Calculated properties

| Compound | Symmetry | System | experimental value | Method | Remark | Result |
|---|---|---|---|---|---|---|
| Mg2Zn3Se4Te | R3m | - | - | HSE06 hybrid DFT | - | softest optical mode frequency at q = 0 (negative if unstable) 29.50 cm^-1 |
| SrSnSeO6 | P312 | - | - | SevenNet-0+D3(BJ) (machine-learned potential) | - | softest optical mode frequency at q = 0 (negative if unstable) 100.8 cm^-1 |
| Mg2GaSi | Amm2 | - | - | r2SCAN meta-GGA | - | softest optical mode frequency at q = 0 (negative if unstable) 134.1 cm^-1 |
| trigonal AuPd₄In | P3m1 | - | - | PET-OMAD-S (machine-learned potential) | - | softest optical mode frequency at q = 0 (negative if unstable) 41.66 cm^-1 |
| tetragonal Bi₂O₂Se | I4/mmm | (110) biaxial strain, ε = -1.5% | - | r2SCAN meta-GGA | without LO-TO splitting | ω_max(Γ) 459 cm^-1 |
| monoclinic Ba₂Cu₂HfSeS₄ | C2/m | - | - | HSE06 hybrid DFT | - | computed band gap Eg 0.9 eV |
| zinc-blende MgSe | F-43m | +2.4% biaxial strain in the (001) plane | unstrained MgSe (zinc blende, F-43m): band gap = 4.05 eV (300 K) | HSE06 hybrid DFT | - | computed band gap Eg 3.5 eV |
| rhombohedral ordered Na₀.₅K₀.₅H | R3m | - | - | GGA-PBEsol | - | static dielectric constant 11 |
| CuNb2O6 | P-1 | - | - | PBEsol+DMFT | not the ground state | max. long-lived d moment (PM state) 0.829 μ_B; largest equal-time local magnetic moment of any d shell 0.935 μ_B |
| cubic ZrCuGa | F-43m | - | - | r2SCAN meta-GGA | - | cell volume per atom 18 Å3/atom |
| trigonal InAl₅As₄Bi₂ | P3m1 | - | - | HSE06 hybrid DFT | doubtful: it includes the strain energy of another functional's geometry | formation energy per atom -0.3 eV atom⁻¹ |
| rhombohedral Y₂CrN | R-3m | - | - | HSE06 hybrid DFT | - | incompressibility 66 GPa |
| TaMo2Mn | Immm | - | - | HSE06 hybrid DFT | - | transverse elastic wave velocity in the polycrystal 3.260 km/s; Debye characteristic temperature from elastic data 440.1 K |
| Sc2ZnGa | Fm-3m | - | - | r2SCAN meta-GGA | - | computed band gap Eg 0.0 eV |
| tetragonal Cs₂SeCl₄Br₂ | I4/mmm | (001) biaxial strain, ε = -3% | - | GGA-PBEsol | - | softest optical mode frequency at q = 0 (negative if unstable) 38.51 cm^-1; average electronic part of the relative permittivity 3.944; zero-frequency electronic refractive index (directional average) 1.986; birefringence n∥ − n⊥ relative to the optic axis 0.116 |
| monoclinic Sn₂HfSiO₈ | C2/m | - | - | DFT-LDA | - | hole effective mass mh* harmonically averaged over directions 1.736 m0 |
| Ag4CuAu3Sb4 | I-42m | - | - | GGA-PBEsol | - | cell volume per atom 20 Å3/atom |
| tetragonal ZnTiPt₆ | P4/mmm | - | - | SevenNet-0 (machine-learned potential) | - | Voigt–Reuss–Hill shear modulus 46.53 GPa; Young's modulus (Voigt–Reuss–Hill average) 130.0 GPa; C11 258.9 GPa; C12 185.0 GPa; C13 186.6 GPa; C33 249.6 GPa |
| tetragonal Be₂SnSiP₄ | I-4 | - | - | GGA-PBEsol | doubtful | static dielectric constant 12 |
| L21 TiFe₂Sn | - | - | - | DFT-LDA | without LO-TO splitting | ω_max(Γ) 277 cm^-1 |
| rhombohedral As₂Se₃ | R-3m | (0001) biaxial strain, ε = +2.4% | unstrained As2Se3 (P21/c): volume = 25.62 Å³/atom (diffraction) | r²SCAN+D3(BJ) | - | cell volume per atom 23 Å3/atom |
| monoclinic Ta₄Ge₃P | C2 | - | - | MACE-MPA-0 (machine-learned potential) | - | formation energy per atom -0.3 eV atom⁻¹ |
| Mo2N | P-31m | - | Mo2N (phase not stated): density = 9.46 g/cm³ | r2SCAN meta-GGA | - | mass density 9.349 g/cm^3; mean nearest-neighbor separation 2.068 Å; a-axis length 5.130 Å; lattice parameter c 4.814 Å; average nearest-neighbor distance at the 3-coordinate Mo site 2.090 Å |
| trigonal Li₂H₆PtO₆ | P-3 | (0001) biaxial strain, ε∥ = -2.25%, ε⊥ = 0 | - | rVV10 | - | softest optical mode frequency at q = 0 (negative if unstable) 182.9 cm^-1 |
| Mg2Y6Ga3Si | I4mm | -0.8% biaxial strain in the (001) plane | - | r2SCAN meta-GGA | - | cell volume per atom 24 Å3/atom |
| trigonal Ta₂TiRh₉ | P-3m1 | - | - | BEEF-vdW | - | cell volume per atom 15 Å3/atom |
| AuAgSb4 | P2/m | - | - | PET-OMAD-S (machine-learned potential) | - | Voigt–Reuss–Hill shear modulus 24.48 GPa; Young's modulus (Voigt–Reuss–Hill average) 65.96 GPa; νH 0.347; longitudinal sound speed in the polycrystalline material 3.410 km/s; transverse elastic wave velocity in the polycrystal 1.649 km/s; Debye characteristic temperature from elastic data 190.4 K |
| rhombohedral WVC₂ | R-3m | - | - | PET-MAD-S 1.6 (machine-learned potential) | - | cell volume per atom 10 Å3/atom |
| B11 AgTi | P4/nmm | - | - | mBEEF | - | N(E) within ~0.2 eV of EF 0.493 states/eV per atom |
| tetragonal TiRhPtIn | I-4m2 | - | - | GGA-PBEsol | - | room-temperature resistivity 29 μΩ cm |
| monoclinic ZrTiW₄Mo₆ | C2/m | - | - | GGA-PBEsol | - | Debye characteristic temperature from elastic data 389.2 K |
| rhombohedral NaIrF₆ | R-3 | uniaxial [1-100] strain of +3% | - | r2SCAN meta-GGA | doubtful: the cells may be in different spin or electronic states, so their differences needn't come from the stated change; without LO-TO splitting | ω_max(Γ) 670 cm^-1 |